HSEsol predicts that Sc4ZrAg(101) (space group P4/mmm) (9.3 Å slab) has a theoretical VBM–CBM gap of 0.0 eV.
AM05 predicts that Rb2PdH4(100) (space group P42/mnm) (5.8 Å slab) has an ionization energy of 4.1 eV.
DFT (PBEsol) gives scandium at the niobium position in Y2NbIr3 (space group P63/mmc) (on 1 of 6 sublattice sites) a DOS near EF (about ±0.4 eV) of 0.647 states/eV per atom.
DFT (r2SCAN) gives La2AgIn3(11-20) (space group P3m1) (9.8 Å slab) a DOS near EF (about ±0.2 eV) of 0.723 states/eV per atom.
DD-PBE0+SOC gives neutral interstitial oxygen in magnesium niobate (MgNb2O6) (space group P21/c) (cell size N_atoms = 36) a theoretical widest gap in the density of states around EF of 4.438 eV and a theoretical energy gap between occupied and unoccupied states of 4.438 eV. As measured, undoped MgNb2O6 (Pbcn) has an optical gap of 4.2 eV (single crystal, 15 K, optical absorption edge).
DFT (r2SCAN) gives Ti4MoC4(100) (space group I4/m) (6.8 Å slab) a DOS near EF (about ±0.2 eV) of 0.461 states/eV per atom.
DFT (PBEsol) gives Li substituting for Ni in CoNi2Ga6 (space group P-3m1) (1 in 8) (remark: doubtful) a substitutional energy of 1.1 eV.
AM05 predicts that NiAgS4 (space group P2/c) has a DOS near EF (about ±0.4 eV) of 0.578 states/eV per atom.
sX-LDA predicts that In2GeS(110) (space group I-42d) (4.2 Å slab) has an electron affinity of 3.8 eV.
MEAM (force field) predicts that Ir (space group P63/mmc) has a mean atomic volume of 14 Å3/atom. Experiment gives Ir (Fm-3m) a volume of 14.15 Å³/atom (diffraction).
LAK predicts that a neutral arsenic antisite on the antimony site in Al4P2AsSb (space group I-4) (40 atoms per supercell, pure elements as reference) (remark: doubtful: it includes the strain energy of another functional's geometry) has a formation enthalpy of -1.1 eV.
SevenNet-0 (machine-learned potential) predicts that La3N2S(11-20) (space group P-3m1) (9.5 Å slab) has a surface energy per unit area of 0.7 J/m^2.
MGGAC gives Ru2Si (space group C2/m) a DOS near EF (about ±0.2 eV) of 0.620 states/eV per atom.
hybrid DFT (HSE06) predicts that the (010) surface of Y6In5Ga (space group Cmmm) (15.6 Å film) (remark: doubtful: it includes the strain energy of another functional's geometry) has a surface energy per unit area of 0.9 J/m^2.
DFT (r2SCAN) gives lead at the arsenic position in tantalum arsenide (TaAs) (space group I41md) (on 1 of 18 sublattice sites) a length of lattice vector a of 3.466 Å, a length of lattice vector c of 11.73 Å, an average distance from the impurity site to the 6 nearest atoms of 2.750 Å and a volumetric strain based on volume per atom of 1.468 %.
DFT (PBEsol) gives YScCu(110) (space group I4mm) (7.0 Å slab) a WF of 3.1 eV.